DFT results

DFT-PBEsol predicts that AsBInP (Pmm2) has a transverse speed of sound in a polycrystal of 2.880 km/s and an elastic Debye temperature of 360.6 K.
DFT-HSE06 gives AlCu4 (C2/m) (remark: doubtful: it includes the strain energy of another functional's geometry) a formation energy of -0.15 eV/atom.
r²SCAN+SOC predicts that CaIr4Y (F-43m) has a volume of 17.9 Å³/atom.
DFT-PBEsol predicts that wolframite InO4Ta (under uniaxial strain of -0.5% in the [010] direction) has an energy relative to the unstrained cell of 0.149 meV/atom and a uniaxial stress, positive in tension of -0.789 GPa.
DFT-PBEsol gives Au2ZnSiTe4 (I-4) (on the lattice of Ag2ZnSiTe4) (remark: without LO-TO splitting) a highest zone-center phonon of 314 cm-1.
N12-SX predicts that AlS (R-3m) has a theoretical smallest direct gap of 3.244 eV.
EV93 gives Sc2Se2Te (R3m) a hole mass (harmonic mean over directions) of 0.490 m_e.
optB88-vdW gives Fe2NiSn (F-43m) a formation energy of 0.02 eV/atom.
BLYP predicts that I4MgRb2 (I4/mmm) (remark: without LO-TO splitting) has a highest zone-center phonon of 168 cm-1.
DFT-HSE06 predicts that AuCs2H6In (Cm) has a theoretical band gap of 4.75 eV.
PET-MAD-S 1.6 (machine-learned potential) gives CNSi2Ti4 (P-3m1) (remark: without LO-TO splitting) a highest zone-center phonon of 601 cm-1.
PET-MAD-S 1.6 (machine-learned potential) predicts that Ti (P6/mmm) (+2.4% uniaxial strain along [1-100]) has a volume of 17.3 Å³/atom. Experimentally, unstrained Ti (P63/mmc) has a volume of 17.64 Å³/atom (diffraction).
PET-OMat-S (machine-learned potential) predicts that chalcopyrite CuGaSe2 ((100) in-plane biaxial strain of +1%, no out-of-plane cell relaxation) (remark: without LO-TO splitting) has a highest zone-center phonon of 223 cm-1. Measurements on unstrained CuGaSe2 (I-42d) find a highest zone-centre phonon of 257 cm⁻¹ (polarised infrared reflectivity).
DFT-r2SCAN gives BaCaNi (P21/m) a formation energy of -0.01 eV/atom.
DFT-PBEsol gives Ag2Au3Cu (C2/m) a bulk modulus of 154 GPa.
HSE06+BSE predicts that F4Ge (I-43m) (under 3 GPa) has a binding energy of the lowest direct exciton of 2.812 eV, an energy of the lowest bright exciton of 5.898 eV and a refractive index at 589 nm with excitons of 1.479.
DFT-HSE06 gives L12 MnPt3 (+1.6% equibiaxial strain in (110)) a density of states within about 0.2 eV of the Fermi level of 0.465 states/eV per atom, a spin polarisation near the Fermi level of 16.52 % and a largest spin moment on one atom of 4.279 μB. Experimentally, unstrained MnPt3 (Cu3Au type, Pm-3m) has an ordered moment of 3.64 μB (for Mn).
DFT-r2SCAN gives Cd2O3Sr (Immm) a lowest optical phonon at the zone centre (negative if imaginary) of -125.7 cm⁻¹.
r²SCAN-L predicts that CaRuRhP2 (I-4m2) has a formation energy of -0.94 eV/atom.
HISS predicts that MgSn2 (C2/m) (cell parameters taken from InSn2) has a theoretical band gap of 0.00 eV.
DFT-r2SCAN predicts that SrCaS2 (R-3m) has a formation energy of -2.45 eV/atom.
MACE-MPA-0 (machine-learned potential) predicts that PtNiCuAl3 (P3m1) has an elastic constant C44 of 34.10 GPa, a Poisson's ratio (Hill average) of 0.400, a longitudinal speed of sound in a polycrystal of 4.956 km/s, a transverse speed of sound in a polycrystal of 2.024 km/s and an elastic Debye temperature of 288.4 K.
DFT (LDA) gives Al2As3Ga (C2221) a theoretical smallest direct gap of 1.224 eV.
rVV10 gives MgSe2Sn (P63mc) (under uniaxial strain of -0.8% in the [1-100] direction) a lowest optical phonon at the zone centre (negative if imaginary) of 20.19 cm⁻¹.